Sc2Se2Te in Immm
functional: LDA
lowest optical phonon at the zone centre (negative if imaginary): 49.36 cm⁻¹

IrPS in P2_13
functional: MS0
volume: 15 Å³ per atom

K3Cs5S2Se2 in Cm, -2.4% uniaxial strain along [100]
functional: PBEsol
static dielectric constant: 7

FePdPt2 in P4/mmm, -0.75% uniaxial strain along [110]
functional: PBEsol
remark: doubtful
mean Fermi velocity: 2.803 10⁵ m/s
spin polarisation near the Fermi level: -45.78 %

NbTl2KSe4 in I-42m
functional: r²SCAN
static dielectric constant: 16

CaSO4 in I41/amd
functional: PET-OMat-S (machine-learned potential)
mean lattice thermal conductivity at 300 K: 4.915 W/(m K)
lattice thermal conductivity across the c axis at 300 K: 3.563 W/(m K)
lattice thermal conductivity along the c axis at 300 K: 7.620 W/(m K)
mean lattice thermal conductivity at 300 K with a single isotope of each element: 4.996 W/(m K)
lab value: CaSO4 (anhydrite, Cmcm): thermal conductivity = 4.8 W/(m K) (approximate value for rock-forming mineral), thermal conductivity = 4.76 W/(m K) (polycrystal, 298 K, average over crystal orientations), thermal conductivity = 5.6 W/(m K) (298 K, k11 tensor component)

AuBr in Cmme
functional: rev-vdW-DF2
lowest optical phonon at the zone centre (negative if imaginary): 46.99 cm⁻¹

Ni2ZrSr in P4/mmm
functional: PBEsol
lowest optical phonon at the zone centre (negative if imaginary): 63.27 cm⁻¹

B4As3P in Cm
functional: PET-OMAD-S (machine-learned potential)
highest zone-centre vibration of the computed cell: 729.3 cm⁻¹
energy of mixing from BAs and BP in the P63mc structure: 11.64 meV/atom

Mo4NbTi in F-43m
functional: HSE06
density of states within about 0.2 eV of the Fermi level: 0.482 states/eV per atom

Zn3Ni2Pd in P4/mmm
functional: PBEsol+DMFT
computed band gap: 0.0 eV

InScMgS4 in Imma
functional: mBEEF
hole mass (harmonic mean over directions): 0.525 m_e

B8 magnesium telluride, +4.5% shear strain between [1-100] and [11-20]
functional: LDA
static dielectric constant: 19
lab value: unstrained MgTe (β, wurtzite, P63mc): static permittivity = 6.1

AuRu2Sc3 in P4/mmm
functional: r2SCAN+rVV10
density of states within about 0.2 eV of the Fermi level: 0.400 states/eV per atom

TiSnGe2Te2 in P4mm
functional: LDA
volume: 22 Å³ per atom

Cu3SbTe4 in I-42m
functional: MACE-MPA-0 (machine-learned potential)
bulk modulus: 44 GPa

AuPtAg10 in Fmmm
functional: HSEsol
computed band gap: 0.0 eV

RuYSi in P4/nmm, on the lattice of YFeSi
functional: PET-OMat-S (machine-learned potential)
remark: without LO-TO splitting
highest zone-center phonon frequency: 389 cm⁻¹

half-Heusler SnCoTa
functional: r²SCAN
computed band gap: 1.2 eV

InZn2Lu in Fm-3m
functional: PBEsol
density of states within about 0.2 eV of the Fermi level: 0.228 states/eV per atom
mean Fermi velocity: 5.986 10⁵ m/s
shear modulus (Hill average): 24.08 GPa
Young's modulus (Hill average): 65.12 GPa
elastic constant C11: 97.63 GPa
elastic constant C12: 61.33 GPa

HfPb6O8 in Fm-3m
functional: HSE06
density: 9.521 g/cm³
mean distance to the nearest neighbour: 2.359 Å
lattice constant a: 10.26 Å
mean distance from the Pb site to its 6 nearest neighbours: 2.591 Å

CdRbClBr2 in P2_1/m
functional: PET-OMAD-S (machine-learned potential)
volume: 32 Å³ per atom

MnPt2Ni2 in C2/m
functional: LDA
remark: not the ground state; doubtful: it includes the strain energy of another functional's geometry
formation energy: 0.0 eV per atom

PtSnS4 in Imma
functional: PBEsol
hole mass (harmonic mean over directions): 0.638 m_e
shear modulus (Hill average): 28.70 GPa
Young's modulus (Hill average): 71.00 GPa
Poisson's ratio (Hill average): 0.237
longitudinal speed of sound in a polycrystal: 3.863 km/s

NaLiSO4 (lithium sodium sulfate) in I-4
functional: SCAN0
volume: 13 Å³ per atom
lab value: NaLiSO4 (P31c): volume = 11.83 Å³/atom (296 K, diffraction)

GaFe5 in Cmmm, -1.6% biaxial strain in the (001) plane
functional: HSE06
volume: 13 Å³ per atom

TiWMo2Si8 in P4/mmm
functional: HISS
lowest optical phonon at the zone centre (negative if imaginary): 114.9 cm⁻¹

PbCdAs2 in P-4m2
functional: r²SCAN
formation energy: -0.1 eV per atom

AgYSi in P-62m
functional: r²SCAN
density of states within about 0.2 eV of the Fermi level: 0.127 states/eV per atom

Al3GaB2P6 in P3m1
functional: r²SCAN
volume: 18 Å³ per atom

Hf3Cu in P4/mmm
functional: PET-OMat-S (machine-learned potential)
bulk modulus: 115 GPa

Sn3Ge2Te10 in P-3m1
functional: r2SCAN+rVV10
remark: doubtful: it relaxed to a cell whose proportions differ from the given one's by over 8%
density of states within about 0.4 eV of the Fermi level: 0.490 states/eV per atom